Task: estimate the PET-OMat-S (machine-learned potential) result for K3TeF in #221 (+2.4% equibiaxial strain in (001), other strain components zero).
Answer: energy relative to the unstrained structure 4.959 meV atom⁻¹ and average in-plane stress (σ_xx + σ_yy)/2 (tensile > 0) 1.023 GPa

Q: What does r2SCAN give for Ba2SrTi3O9 in Cmmm (remark: doubtful)?
A: The orientationally averaged effective hole mass (harmonic average) is 1.181 m_e.

Task: estimate the r2SCAN result for Fe2Co2PdPtMnNi in #160.
Answer: N(E_F) 0.711 states/eV per atom, spin polarization P close to the Fermi level -54.03 % and largest single-site spin moment (m_max) 3.665 μB

Task: estimate the PBEsol+D3 result for InAl3P2As2 in Pmm2 (+0.8% uniaxial strain along [100]).
Answer: orientationally averaged effective hole mass (harmonic average) 0.250 m_e

Q: What does r2SCAN+D3(BJ)-ATM give for thorium dioxide in #225 (remark: without LO-TO splitting)?
A: The highest Γ-point phonon frequency is 454 1/cm.
Experimentally, it has a highest zone-centre phonon of 465.7 cm⁻¹ (Raman).

Task: estimate the PBEsol+D3(BJ) result for MgB2Cl8 in #164 (remark: doubtful).
Answer: orientationally averaged effective hole mass (harmonic average) 2.901 m_e

Q: What does r2SCAN give for TiMo2TaS8 in #25?
A: The DOS within ~0.4 eV of E_F is 0.443 states/eV per atom.

Task: estimate the PBE result for Pb3GeSn2 in #156.
Answer: DOS within ~0.2 eV of E_F 0.212 states/eV per atom

Q: What does MACE-MPA-0 (machine-learned potential) give for Cd2AlNbS6 in #146 (+1.5% equibiaxial strain in (11-20), other strain components zero)?
A: The energy relative to the unstrained structure is 3.592 meV atom⁻¹ and the average in-plane stress (σ_xx + σ_yy)/2 (tensile > 0) is 1.697 GPa.

Q: What does PET-OMat-S (machine-learned potential) give for HfMoTi2O8 in #21?
A: The V/N is 13 Å^3/atom.

Q: What does GFN1-xTB (tight binding) give for ordered Ge0.25Si0.75 in #8?
A: The V/N is 24 Å^3/atom.

Q: What does HSE06@PBE give for magnesium oxide?
A: The computed energy gap is 6.6 eV.
Experiment gives it a band gap of 7.8 eV (rock-salt, approximate).

Task: estimate the B3LYP result for B1 magnesium sulfide (shear strain of +1.8% between the [001] and [110] directions).
Answer: computed minimum direct energy gap 5.112 eV

Q: What does GFN1-xTB (tight binding) give for zinc-blende InP in F-43m?
A: The V/N is 27 Å^3/atom.
When it is measured, the volume is 25.27 Å³/atom (diffraction).

Q: What does SCAN give for SnGeC in #44 (remark: doubtful: it includes the strain energy of another functional's geometry)?
A: The formation energy per atom is 0.6 eV atom⁻¹.

Task: estimate the PBEsol+D3 result for an isolated sheet of BiInSe3 (both in-plane lattice constants changed by +0.75%) (remark: doubtful).
Answer: EA 4.7 eV